Calculated properties

Within r2SCAN+rVV10, Li3VSe4 [P-43m] is found to have a bulk modulus K of 11 GPa.
rhombohedral KNdTe₂ [R3̄m] was studied in r²SCAN, where its shear modulus equals 18 GPa and its E equals 44 GPa.
La6Ge6V5S22 [P-1] was studied in r2SCAN+rVV10, where its total magnetic moment per atom equals 0.00 Bohr magnetons per atom.
Within r2SCAN+D4, monoclinic Au₂TeO₆ [P2₁/c] is found to have a formation energy per atom of -0.40 eV atom⁻¹.
Experiment gives Cu2InGaTe4 (alloy, I-42d) a band gap of 1.27 eV (film, optical absorption). Within HSEsol, tetragonal Cu₂InGaTe₄ [I4̄2m] is found to have a computed lowest direct bandgap of 0.85 eV, a bandgap calculated with spin–orbit coupling (SOC) of 0.58 eV, a mass density of 6.10 g/cm3 and a decomposition energy (negative if stable) of 4 meV/atom.
Within r2SCAN+rVV10, rhombohedral YZnAsO [R3̄m] is found to have a formation energy per atom of -2.05 eV atom⁻¹.
A neutral O vacancy in Cu3Ta4O12 [R3c] (O-rich) was studied in r²SCAN, where its E_form equals 2.87 eV.
Within r²SCAN, tetragonal Zr₃MoSi₄O₁₆ [P4̄m2] (NSP calculation) is found to have a formation energy per atom of -3.10 eV atom⁻¹.
Within r²SCAN, cubic CaYbNi₄ [F4̄3m] is found to have a mass density of 8.36 g/cm3, a decomposition energy (negative if stable) of 13 meV/atom, an atomization energy per atom of 3.99 eV atom⁻¹ and a DOS at the Fermi level of 1.10 per eV per atom.
PdCu3 [P4/nmm] was studied in r²SCAN, where its formation energy per atom equals -0.03 eV atom⁻¹.
tetragonal KLiMgTe₂ [I4̄m2] was studied in HSE, where its computed lowest direct bandgap equals 3.15 eV.
LiCa2LaSeS3 [Pnma] was studied in a learned potential, on a structure that the potential relaxed and DFT didn't, where its volume of the MLFF-optimized structure without DFT optimization equals 23.53 Å3/atom, its MLFF formation energy E_form of the MLFF-optimised structure without DFT re-optimisation equals -2.233 eV atom⁻¹ and its ML-potential decomposition energy (negative if stable, structure relaxed by the potential and not by DFT) equals 47 meV/atom.
Within r²SCAN, Ti2NbTc2 [R-3m] is found to have an atomic volume of 15.6 Å3/atom.
orthorhombic GaRhSe₃ [Pnma] was studied in r²SCAN, where its formation energy per atom equals -0.62 eV atom⁻¹.
CaGdLuO4 [Imma] was studied in r²SCAN, where its atomic volume equals 15.7 Å3/atom.
Within r²SCAN, rhombohedral Mo₆HTe₈ [R3̄] is found to have a total magnetic moment per atom of 0.00 Bohr magnetons per atom.
Within r²SCAN, tetragonal Fe₂OsAl₂ [I4/mmm] is found to have a mass density of 9.08 g/cm3, an atomization energy per atom of 5.25 eV atom⁻¹ and a DOS at the Fermi level of 0.44 per eV per atom.
orthorhombic TcAlGe [Cmcm] was studied in r²SCAN, where its mass density equals 7.70 g/cm3, its decomposition energy (negative if stable) equals 41 meV/atom and its atomization energy per atom equals 4.99 eV atom⁻¹.
τ4-FeAl₃Si₂ [Pbcn] was studied in r²SCAN, where its atomic volume equals 14.2 Å3/atom.
K2CuZnAlTe4 [I222] was studied in r2SCAN+rVV10, where its total magnetic moment per atom equals 0.00 Bohr magnetons per atom.
A neutral Hf vacancy (VHf) in triclinic Hf₂ON₂ [P1] was studied in r²SCAN, where its M_tot(with vacancy) − M_tot(pristine) equals 0.00 μ_B.
Within r²SCAN, rhombohedral Li₄Bi₃SbSe₈ [R3̄m] is found to have a formation energy per atom of -0.79 eV atom⁻¹.
CaMgSiO₄ olivine was studied in DD-RSH-CAM, where its computed bandgap equals 8.89 eV.
orthorhombic Cu(O₂)₂ (011) [Pnnm] was studied in r2SCAN+U+rVV10, where its specific surface energy equals 0.56 J/m².